DFT results

Within HSE, Al4Ti3O12 (C2/m, No. 12) is found to have an average volume per atom of 10.2 Å3/atom.
Within HSE, orthorhombic barium silicide is found to have a calculated min. direct gap of 1.37 eV, a calculated energy gap including spin-orbit interaction of 1.25 eV, a mass per unit volume of 3.68 g cm⁻³ and an energy above the convex hull of competing phases of -23 meV atom⁻¹. In the lab, BaSi2 (Pnma) shows a band gap of 1.3 eV (orthorhombic BaSi2 type, 300 K, indirect) and a density of 3.68 g/cm³ (orthorhombic BaSi2 type). In the lab, BaSi2 (Pnma) shows a smallest direct gap of 1.39 eV (film, 500 nm, 295 K, direct absorption edge from photocurrent spectrum).